Computed values

potassium niobium oxide (KNbO3) (space group C2/c) by PBEsol -> volume 17.6 Å³ per atom [observed: KNbO3 (P4mm): volume 12.98 Å³/atom (diffraction)]
K3MoO5 (space group P4/nmm) by r2SCAN+U -> shear modulus 12 GPa, Young's modulus 31 GPa
ZnGe2I6 (space group P-3m1) by r2SCAN+rVV10 -> shear modulus 9 GPa, Young's modulus 24 GPa
Cs2TcO3F3 (space group Cmc2_1) by HSE06 -> theoretical least direct gap 4.54 eV
SrLa2Al3O9 (space group P4/mmm), (001) slab by r2SCAN -> surface energy 1.31 J/m²
SnNb2S4 (space group R-3m) by r2SCAN+rVV10 -> volume 20.1 Å³ per atom
Sb3AsS6 (space group Pmc2_1) by HSE06 -> theoretical least direct gap 1.47 eV
La3SnO (space group Pm-3m) by r2SCAN+rVV10 -> bulk modulus 78 GPa